First-principles data

| crystal | space group | case | theory | remark | result | expt. |
|---|---|---|---|---|---|---|
| clinosafflorite (CoAs₂) | - | - | DFT-r2SCAN | - | elastic Debye temperature 492.0 K | - |
| K₂NaOI | P4/mmm, No. 123 | - | TASK | - | calculated band gap 3.5 eV | - |
| ordered In₀.₇₅Ga₀.₂₅P₀.₅As₀.₅ | Amm2, No. 38 | under +1.12% shear between [100] and [010] | DFT-HSE06 | - | calculated band gap 0.8 eV | - |
| ordered Mg₀.₂₅Cd₀.₇₅Se₀.₂₅S₀.₇₅ | Amm2, No. 38 | - | GLLB-SC | - | calculated band gap 2.5 eV | - |
| ordered Rb₀.₅K₀.₅NaSe₀.₅S₀.₅ | Imm2, No. 44 | - | DFT-PBEsol | - | static dielectric constant 10 | - |
| MgAu₅ intermetallic | P6̄2m, No. 189 | - | PET-OMat-S (machine-learned potential) | - | volume 18 Å³/atom | - |
| BaMnSn intermetallic | P4/nmm, No. 129 | - | r²SCAN+rVV10 | - | formation energy -0.6 eV/atom | - |
| cubic perovskite CsHgF₃ | - | -2.4% isotropic strain within the (111) plane | DFT-r2SCAN | - | lattice constant a 4.574 Å; density 6.789 g/cm³; mean distance to the nearest neighbour 2.464 Å; shortest distance from Cs to its first shell of neighbours 3.173 Å; longest distance from Cs to its first shell of neighbours 3.295 Å; strain normal to the (111) plane 3.205 % | unstrained CsHgF3 (Pm-3m): a = 4.57 Å |
| Cd₅MgS₅Se | P3m1, No. 156 | - | DFT-r2SCAN | without LO-TO splitting | highest zone-center phonon 367 cm-1 | - |
| PtNiGeSi | Pmm2, No. 25 | 7.5 GPa | DFT-HSE06 | - | density of states within about 0.2 eV of the Fermi level 0.170 states/eV per atom; mean Fermi velocity 7.943 10⁵ m/s | - |
| rocksalt KBr | Fm3̄m, No. 225 | - | DFT-r2SCAN | - | lattice constant a 6.609 Å; density 2.739 g/cm³; mean distance to the nearest neighbour 3.304 Å; mean distance from K to its 6 nearest neighbours 3.304 Å | a = 6.53 Å (fcc, 0 K, extrapolated from room temperature to static limit, zero-point motion removed), density 2.74 g/cm³ (cubic, single crystal, 298 K) |
| ordered Cd₀.₅Mg₀.₅S₀.₅Se₀.₅ | Cm, No. 8 | - | r²SCAN+D3(BJ)-ATM | - | mean electronic relative permittivity 4.852; long-wavelength refractive index (mean over directions) 2.203 | - |
| barium strontium oxide BaSr₂O₃ | Immm, No. 71 | - | MACE-MPA-0 (machine-learned potential) | - | volume 20 Å³/atom | - |
| arsenopyrite-type IrN₂ | - | +0.75% axial strain in the [100] direction | DFT-PBEsol | without LO-TO splitting | highest zone-center phonon 872 cm-1 | - |
| HfTaZnGa intermetallic | I4̄m2, No. 119 | - | DFT-PBEsol | - | elastic Debye temperature 304.5 K | - |
| Mg₅ZnS₂Se₂Te₂ | P1, No. 1 | - | DFT (LDA) | doubtful: it includes the strain energy of another functional's geometry | formation energy -1.1 eV/atom | - |